{"formula": "AgCu3 (110)", "sg": "P4/mmm", "case": "slab thickness = 7.6 Å", "xc": "DFT-LDA", "theoretical energy gap [eV]": 0.00}
{"formula": "Li2ZrO3 (010)", "sg": "Cmmm", "case": "slab thickness = 19.0 Å", "xc": "HSE12s", "theoretical energy gap [eV]": 5.48, "expt.": "bulk Li2ZrO3 (C2/c): smallest direct gap = 5.5 eV (powder, UV-vis diffuse reflectance)"}
{"formula": "Cs6Ag3AuI2", "sg": "C2", "xc": "HSE06 hybrid DFT", "theoretical energy gap [eV]": 2.09}
{"formula": "IrRh3 (110)", "sg": "Pmmm", "case": "slab thickness = 6.6 Å", "xc": "HSE06 hybrid DFT", "theoretical energy gap [eV]": 0.00}
{"formula": "KIrF6", "sg": "R-3m", "case": "(11-20) surface, 7.6 Å film", "xc": "HISS", "theoretical energy gap [eV]": 3.02}
{"formula": "Mg2Si2PAs3", "sg": "P1", "xc": "B1WC", "theoretical energy gap [eV]": 1.95}
{"formula": "TaRh2Zn (100)", "sg": "I4/mmm", "case": "slab thickness = 8.1 Å", "xc": "HSE06 hybrid DFT", "theoretical energy gap [eV]": 0.00}
{"formula": "Zr2Nb", "sg": "P4/nmm", "xc": "r2SCAN+SOC", "theoretical energy gap [eV]": 0.00}
{"formula": "inverse Heusler Fe2CoSi", "sg": "F-43m", "xc": "optB88-vdW", "theoretical energy gap [eV]": 0.00}
{"formula": "CuHg2InSe4 (010)", "sg": "Cm", "case": "slab thickness = 10.5 Å", "xc": "DFT (PBEsol)", "theoretical energy gap [eV]": 0.37}
{"formula": "MnHgSe2 (11-20)", "sg": "R-3m", "case": "slab thickness = 6.7 Å", "xc": "DFT (PBEsol)", "theoretical energy gap [eV]": 0.00}
{"formula": "TiNb3C2P2", "sg": "P3m1", "xc": "HSE06 hybrid DFT", "theoretical energy gap [eV]": 0.00}
{"formula": "Hf3Ta2S2Se8", "sg": "Cm", "case": "sheet, 1 layer", "xc": "DFT-LDA", "theoretical energy gap [eV]": 0.00}
{"formula": "ZnMoO4", "sg": "P2_1/c", "xc": "r2SCAN meta-GGA", "theoretical energy gap [eV]": 4.62, "expt.": "ZnMoO4 (wolframite, P2/c): band gap = 3.22 eV"}
{"formula": "Y3Rh2Sn", "sg": "P4/mmm", "xc": "HISS", "theoretical energy gap [eV]": 0.00}
{"formula": "Al5NP3As", "sg": "Imm2", "case": "(100) surface, 7.5 Å film", "xc": "HSE12s", "theoretical energy gap [eV]": 1.68}
{"formula": "LiBeN (001)", "sg": "P2_1/c", "case": "slab thickness = 7.1 Å", "xc": "HSE06 hybrid DFT", "theoretical energy gap [eV]": 2.35}
{"formula": "Ba6HfO8", "sg": "Fm-3m", "xc": "r2SCAN meta-GGA", "theoretical energy gap [eV]": 2.80}
{"formula": "RbBa2TaO5", "sg": "Immm", "case": "(100) surface, 4.0 Å film", "xc": "HSE03", "theoretical energy gap [eV]": 3.11}
{"formula": "NbNi2Si2 (100)", "sg": "I4/mmm", "case": "slab thickness = 7.2 Å", "xc": "HISS", "theoretical energy gap [eV]": 0.00}
{"formula": "B1 CaTe", "xc": "HSE06 hybrid DFT", "theoretical energy gap [eV]": 2.33, "expt.": "optical gap = 4.1 eV"}
{"formula": "Sc3Cu (001)", "sg": "Pnma", "case": "slab thickness = 9.0 Å", "xc": "HISS", "theoretical energy gap [eV]": 0.00}
{"formula": "SrAgCrTe3 (010)", "sg": "P2_1/m", "case": "slab thickness = 8.4 Å", "xc": "PBEsol+DMFT", "theoretical energy gap [eV]": 0.00}
{"formula": "MgPt4Ni3Pd", "sg": "Fmm2", "xc": "PBEsol+DMFT", "theoretical energy gap [eV]": 0.00}